First-principles data

formula & space group & case & theory & remark & result & lab value \\
\hline
monoclinic SnSiO3 & Cm, monoclinic & - & DFT (PBEsol) & - & E_f -2.03 eV per atom & - \\
ZrRuCo5Ge6 & Cmm2 & - & DFT (PBE) & doubtful: it includes the strain energy of another functional's geometry & E_f -0.30 eV per atom & - \\
YAl3N4 & Pm-3m & - & DFT (r2SCAN) & - & density ρ 4.529 g cm⁻³; average nearest-neighbor distance 2.179 Å; a 4.359 Å; average distance from the Y site to its 6 nearest neighbors 2.179 Å & - \\
trigonal titanium disulfide & P-3m1, trigonal & - & DFT-LDA & - & softest optical mode frequency at q = 0 (negative if unstable) 183.8 cm^-1 & - \\
ZrNb5N6 & C2/m & - & DFT (PBE) & - & volume 11.0 Å³ per atom & - \\
tetragonal Ce2CuS4 & I4/mmm, tetragonal & - & SevenNet-0 (machine-learned potential) & - & volume 21.4 Å³ per atom & - \\
orthorhombic MnNi & Amm2, orthorhombic & - & DFT-LDA & - & calculated electronic band gap 0.00 eV & MnNi (L1_0, P4/mmm): band gap 0 eV (a metal, no gap) \\
LiAg2Al & Fm-3m & - & DFT (r2SCAN) & - & volume 15.6 Å³ per atom & volume 15.74 Å³/atom (diffraction) \\
orthorhombic ordered Hf0.75Zr0.25O2 & Pmm2, orthorhombic & (100) in-plane biaxial strain of +2.25% & DFT (PBEsol) & doubtful & E_strained − E_unstrained 9.262 meV/atom & - \\
cubic AuAgCd2 & Fm-3m, cubic & - & DFT (PBEsol) & - & elastic stiffness constant C44 56.80 GPa; Voigt-Reuss-Hill Poisson ratio ν_VRH 0.421 & - \\
trigonal Sb5GaN4As2 & P31m, trigonal & - & DFT (PBEsol) & - & E_f 0.35 eV per atom & - \\
tetragonal PbAl2HfO6 & P4/mmm, tetragonal & - & HSE06@PBE & - & calculated electronic band gap 3.45 eV & - \\